How well do first-principles methods describe TlCuZrSe3 (Cmcm)?

Lattice thermal conductivity at 300 K: calculated: DFT-r2SCAN 1.1 W/(m K); Boltzmann equation in r2SCAN 1.04 W/(m K); Boltzmann equation in r2SCAN+rVV10 1.32 W/(m K); Boltzmann equation in the hybrid HSE06, by the Boltzmann equation in HSE06 0.91 W/(m K) | expt.: 0.88 W/(m K) (thermal conductivity, 295 K); 1.15 W/(m K) (thermal conductivity, 295 K)